Calculations on ordered Zr0.5Ti0.5Te [P-6m2, No. 187] with r2SCAN+rVV10 yield a volumetric mass density of 7.27 g/cm3, an energy relative to the most stable decomposition products of 46 meV/atom, a crystal binding energy relative to isolated atoms of 4.88 eV per atom and a DOS at E_F of 0.17 per eV per atom.
With r2SCAN, we obtain for Li2Si4O9 (lithium tetrasilicate) [R3, No. 146] an enthalpy of formation of -2.87 eV per atom.
With rev-vdW-DF2, we obtain for WO2I2 (tungsten dioxydiiodide) [I4/mmm, No. 139] a mean atomic volume of 24.7 Å³ per atom.
Calculations on RbAuZn2 [R-3m, No. 166] with LDA yield a volumetric mass density of 6.78 g/cm3 and a DOS at E_F of 0.30 per eV per atom.
With HSE06, we obtain for NaScTi2O6 [Pmc21] an enthalpy of formation of -3.14 eV per atom.
With r2SCAN, we obtain for Hg3SnF6 [Pa-3] a computed energy band gap of 2.36 eV.
With r2SCAN, we obtain for CuSc3SiS7 [P63, No. 173] a net spin moment of 0.00 Bohr magnetons per atom.
As measured, CuGaO2 (Pna21) has a volume of 11.90 Å³/atom (293 K, diffraction). Calculations on CuGaO2 [Pna21] with r2SCAN yield a mean atomic volume of 11.9 Å³ per atom.